Computed values

- tetragonal Fe2CuAlC (#123): LDA bulk elastic modulus 242 GPa
- hexagonal NbCoGa (#189): SevenNet-0 (machine-learned potential) (remark: doubtful: it relaxed to a cell whose proportions differ from the given one's by over 8%) bulk elastic modulus 172 GPa
- CSi7 (P-4m2): r²SCAN bulk elastic modulus 111 GPa
- monoclinic MgGa2Se3Te (#5): PET-OMat-S (machine-learned potential) bulk elastic modulus 31 GPa
- CsCl-type cobalt monosilicide (#221): LDA (remark: doubtful: the cell is unstable against strain in DFT) bulk elastic modulus 242 GPa; vs observed: CoSi (P213): bulk modulus 207 GPa
- cubic nickel ditelluride (#205): PET-MAD-S 1.6 (machine-learned potential) bulk elastic modulus 77 GPa; vs observed: NiTe2 (P-3m1): bulk modulus 53.3 GPa (synchrotron powder XRD at room temperature)
- cubic TiIrCo4 (#216): PET-OMat-S (machine-learned potential) bulk elastic modulus 202 GPa
- rhombohedral LaTlTe2 (#166): MACE-MPA-0 (machine-learned potential) bulk elastic modulus 29 GPa
- MnCr3Ga4 (P4/mmm): PET-OMat-S (machine-learned potential) bulk elastic modulus 116 GPa
- orthorhombic Mn2FeSn3 (#65): PBEsol bulk elastic modulus 126 GPa
- NbS2 (Pa-3): rVV10 bulk elastic modulus 116 GPa; vs observed: NbS2 (3-layer polytype, R3m): bulk modulus 57 GPa (powder X-ray diffraction in a diamond anvil cell to 14 GPa)
- rhombohedral TiWCo9Cu (#160): r²SCAN (remark: doubtful) bulk elastic modulus 220 GPa
- rhombohedral CaCdPH (#166): PBEsol bulk elastic modulus 56 GPa
- orthorhombic W2Ru5Ir (#38): r²SCAN bulk elastic modulus 343 GPa
- trigonal Al3CoNi (#156): r²SCAN bulk elastic modulus 149 GPa
- NaNbO2 (P-6m2): HISS+SOC bulk elastic modulus 168 GPa